Simulation summary

* defect chalcopyrite Ga2HgSe4: vdW-DF2 ΔEf -0.43 eV atom⁻¹
* NiSO4 (Cmcm): BLYP (remark: in its own antiferromagnetic order) magnetization M 0.00 μB per atom
* fluorite-type SrF2: PBE (remark: of the electrons alone, at long wavelengths) index of refraction 1.49, birefringence magnitude 0.000 [measured: refractive index = 1.442 (at 589 nm, 298 K)]
* ZrCuRbSe3 (Cmcm): r²SCAN a-axis length 3.913 Å, lattice parameter b 15.323 Å, lattice parameter c 10.232 Å [measured: a = 3.895 Å (single crystal, 293 K, single-crystal X-ray diffraction, on the paper's own axes)]
* NaInO2 (R-3m), on the r2SCAN structure: r2SCANh theoretical electronic band gap 3.47 eV [measured: band gap = 3.9 eV (rhombohedral delafossite, powder, diffuse reflectance spectroscopy)]
* K4Si23 (Pm-3n): HSE06 volume per atom 20.1 Å³/atom [measured: volume = 20.24 Å³/atom (diffraction)]
* AlB2-type YB2, using the r²SCAN-relaxed structure: RPA atomization energy per atom 5.81 eV atom⁻¹
* SiI4 (Pa-3): r2SCAN0 a-axis length 12.299 Å [measured: a = 11.99 Å (cubic, X-ray diffraction)]
* SnBaS2 (P21/c), geometry optimized at the r²SCAN+rVV10 level: DD-RSH-CAM with spin-orbit coupling theoretical electronic band gap 2.63 eV [measured: band gap = 2.4 eV (monoclinic)]
* β-Pt3Nb: vdW-DF-cx ΔEf -0.69 eV atom⁻¹
* K2Si2O5 (Cc): PBE theoretical Eg^dir 4.34 eV
* Ni2MnGa (Fm-3m): r2SCAN+D3 magnetization M 1.17 μB per atom [measured: saturation moment per atom = 1.05 μB]
* Cu3PS4 (Pmn21), on the r2SCAN structure: r2SCAN0 theoretical Eg^dir 3.25 eV
* orthorhombic Ba2SiO4 (Pnma), on the r2SCAN structure: evGW0 theoretical electronic band gap 7.78 eV
* tetragonal CeC2 (I4/mmm): revPBE ΔEf -0.16 eV atom⁻¹ [measured: formation enthalpy = -97.1 kJ/mol (tetragonal, 298 K)]
* B2 AgLa: revTPSS ΔEf -0.18 eV atom⁻¹
* Nb2Cs3AsSe11 (Cc): r2SCAN+D4 ΔEf -0.89 eV atom⁻¹
* IrSb3 (Im-3): HSE06+D3 ΔEf -0.48 eV atom⁻¹ [measured: formation enthalpy = -0.4716 eV/atom (powder, high-temperature direct synthesis calorimetry)]
* CoSn-type PbRh: BEEF-vdW, with its ensemble's spread ΔEf -0.04 eV atom⁻¹ [measured: formation enthalpy = -33 kJ/mol, or -0.171 eV/atom (high-temperature direct synthesis calorimetry)]
* AlB2-type MnB2: r²SCAN a-axis length 3.008 Å, lattice parameter c 3.027 Å [measured: a = 3.009, c = 3.037 Å (hexagonal)]
* Ni2VGa (Fm-3m): PET-OMat (a learned potential that was trained on PBE), at its own relaxed structure and not DFT's ΔEf -0.28 eV atom⁻¹
* type-II clathrate Na3Si17: r2SCANh a-axis length 14.683 Å [measured: a = 14.712 Å (clathrate-II, 300 K, synchrotron powder XRD)]
* calcite-type CdCO3: r2SCAN+D4 theoretical electronic band gap 3.52 eV
* YAB (YAl3B4O12): HSE06+D3 Debye characteristic temperature 795 K [measured: Debye temperature = 820 K (calorimetric, approximate, from specific heat at 1.5-25 K)]
* Ga5Ba4LiSe12 (P-421c), geometry optimized at the r²SCAN+rVV10 level: CAM-B3LYP theoretical Eg^dir 5.56 eV
* ottemannite Sn2S3: r2SCAN, corrected for spin-orbit coupling theoretical Eg^dir 1.13 eV
* beryllonite (BeNaPO4): PBE+D3 theoretical electronic band gap 5.80 eV
* cubic AlAs: HSE06+D3 (remark: without LO-TO splitting) highest phonon wavenumber at q = 0 (without LO–TO splitting) 376 1/cm [measured: highest zone-centre phonon = 363 cm⁻¹ (zinc blende, Raman)]
* K3B6O10Cl (R3m): r2SCAN+D4 ΔEf -2.58 eV atom⁻¹
* aragonite-type SrCO3: HSE06+D3 shear modulus (isotropic average) 33.6 GPa, isotropic modulus of elasticity E 86.2 GPa, aggregate Poisson's ratio 0.283, c11 78.4 GPa, c12 34.2 GPa, c13 45.3 GPa [measured: shear modulus = 32 GPa (strontianite (aragonite type), single crystal, 298 K, aggregate from single-crystal stiffnesses, Brillouin spectroscopy)]
* Ga3Nd3Ge2O10S3 (P-62c): SCAN (remark: 4f levels left out) theoretical electronic band gap 3.69 eV
* RbSn2Br5 (I4/mcm): HSEsol theoretical Eg^dir 3.21 eV [measured: band gap = 3.08 eV (powder, diffuse reflectance)]